Calculated properties

| formula | space group | system | functional | remark | result | measured |
|---|---|---|---|---|---|---|
| LaBiTi2O6 | P4/mmm | at 4 GPa | LAK | - | mean atomic volume 12.5 A^3/atom | - |
| GaAlN2 | P3m1 | +2.25% biaxial strain in the (0001) plane, other dimensions held | GLLB-SC | - | computed min. direct gap 3.873 eV | - |
| CdBiS₂Cl | Pnma, no. 62 | ε_biax = -3% in the (100) plane | GGA-PBEsol | - | me* 0.43 m_e | - |
| ZrTiWSi₆ | P2, no. 3 | ε_biax = +1.5% in the (001) plane | WC | - | DOS within ~0.2 eV of EF 0.270 states/eV per atom | - |
| A15 Nb3Si | Pm-3n | - | r2SCAN meta-GGA | - | theoretical density 7.698 g/cm^3; average distance from each atom to its closest neighbor 2.623 Å; unit-cell parameter a 5.096 Å; ⟨d⟩ from the Si site to its 12 NNs 2.849 Å | a = 5.091 Å (X-ray diffraction); Nb3Si (hexagonal): density 7.8 g/cm³ |
| Ge₂SbGaTe₅ | P3m1, no. 156 | ε_biax = -3% in the (0001) plane | rev-vdW-DF2 | - | strain along the (0001) plane normal 3.126 % | - |
| Ga3NPAs | Imm2 | - | PET-OMAD-S (machine-learned potential) | - | ΔEf -0.23 eV per atom | - |
| antifluorite Li₂Te | Fm-3m, no. 225 | at p = 0.5 GPa | TASK | - | me* 0.34 m_e | - |
| La₂RuAlO₆ | P4/mmm, no. 123 | at p = 7.5 GPa | GGA-PBE | - | DOS within ~0.2 eV of EF 0.347 states/eV per atom | - |
| ε-CoSi | - | ε_biax = +1.5% in the (111) plane | GFN1-xTB (tight binding) | - | mean atomic volume 11.7 A^3/atom | - |
| Fe₃PdNi₂ | C2/m, no. 12 | - | EAM (force field) | - | VRH shear modulus G 44.62 GPa; Hill-averaged Young's modulus 121.7 GPa; isotropic Poisson ratio (VRH) 0.363; longitudinal wave velocity of the polycrystalline aggregate 4.801 km/s; transverse wave speed cT in a polycrystalline solid 2.224 km/s; θD from elastic constants 325.7 K | - |
| BaBPF₁₀ | P-62m, no. 189 | ε_biax = +0.5% in the (0001) plane | GGA-PBE | - | strain along the (0001) plane normal -0.610 % | - |
| WMo | Cmmm | -0.75% biaxial strain in the (010) plane | LAK | doubtful | strain energy 2.991 meV per atom | - |
| ScInN2 | C2 | - | GGA-PBE | - | total (electronic + ionic) dielectric constant 53.2 | - |
| ZrTa₂Si₂Ge | Cmmm, no. 65 | at p = 15 GPa | rev-vdW-DF2 | - | DOS within ~0.2 eV of EF 0.436 states/eV per atom | - |
| PtSeTe | P3m1, no. 156 | at p = 1 GPa | r2SCAN+rVV10 | - | lowest zone-centre optic mode frequency (negative when imaginary) 130.8 cm-1 | - |